Computed values

With HSE12, we obtain for tetragonal LiIn3As2Te2 in P-4m2 a computed E_gap of 1.4 eV.

Calculations on orthorhombic Ge2As2O in Cmc21 with LDA yield a hole eff. mass (directional harmonic avg.) of 0.368 m0, a shear modulus (VRH average) of 23.15 GPa, an E_VRH of 56.36 GPa, an isotropic Poisson ratio (VRH) of 0.217 and a polycrystalline longitudinal sound velocity of 3.515 km s⁻¹.

With PBEsol, we obtain for cubic CdO in Fm-3m (remark: without LO-TO splitting) a highest Γ-point phonon frequency of 254 cm-1. Experiment gives CdO (Fm-3m) a highest zone-centre phonon of 262 cm⁻¹ (rocksalt, infrared measurements).

Calculations on tetragonal Zr2Co in I4/mcm with BLYP yield a density of states within about 0.2 eV of the Fermi energy of 1.194 states/eV per atom.

Calculations on hexagonal CoCN2 in P63/mmc with AM05 yield a computed E_gap of 0.0 eV.

With HSE06, we obtain for monoclinic Zn3SiGe2P6 in C2 an ω_max(Γ) of the simulation cell of 480.9 cm-1 and a ΔE_mix vs. P-4m2 ZnGeP2 and P-4m2 ZnSiP2 of -0.589 meV/atom.

Calculations on cubic V4Fe3W in Im-3m with SCAN (remark: doubtful) yield a density of states within about 0.4 eV of the Fermi energy of 0.704 states/eV per atom, a spin polarization around the Fermi energy of 17.10 % and a largest on-site spin moment of 2.480 μ_B.

Calculations on monoclinic CsRbThSrS4 in P2/m with B1WC yield a computed E_gap of 3.2 eV.

With PBEsol+SOC, we obtain for Ac2O3 in P-3m1 (at 4 GPa) an atomic volume of 17 Å³ per atom. As measured, Ac2O3 (P-3m1) at ambient pressure has a volume of 18.16 Å³/atom (diffraction).

Calculations on tetragonal ZrCoGa5 in P4/mmm with PBEsol yield an electron-phonon resistivity at 300 K of 16 μΩ-cm.

Calculations on monoclinic Li5H4F in C2/m with HISS yield an atomic volume of 8 Å³ per atom.

With PBEsol, we obtain for tetragonal CsF2 in I4/mmm (shear strain of +1.8% between the [110] and [001] directions) a density of states within about 0.2 eV of the Fermi energy of 0.460 states/eV per atom, a mean Fermi velocity ⟨v_F⟩ of 4.979 10⁵ m/s, a strain energy E_s of 0.201 meV/atom and a shear stress of 0.180 GPa.

Calculations on HfTiAu2 in P4mm (-0.75% biaxial strain in the (001) plane) with r2SCAN yield a density of states within about 0.2 eV of the Fermi energy of 0.487 states/eV per atom, a mean Fermi velocity ⟨v_F⟩ of 4.631 10⁵ m/s, a strain energy E_s of 1.186 meV/atom and a mean in-plane stress σ_∥ (positive = tensile) of -1.460 GPa.

With r2SCAN, we obtain for monoclinic Sc2AlN3 in P21/m a polycrystalline transverse sound velocity of 6.114 km s⁻¹ and a Debye temperature from elastic wave velocities of 921.4 K.

Calculations on trigonal In3AlN3Sb in P3m1 with PBEsol yield an elastic constant C33 of 156.0 GPa, an elastic constant C44 of 25.87 GPa, an isotropic Poisson ratio (VRH) of 0.350, a polycrystalline longitudinal sound velocity of 4.760 km s⁻¹, a polycrystalline transverse sound velocity of 2.285 km s⁻¹ and a Debye temperature from elastic wave velocities of 291.4 K.

Calculations on tetragonal Mg2YPd3 in P4/mmm with optB88-vdW yield a density of states within about 0.2 eV of the Fermi energy of 0.454 states/eV per atom.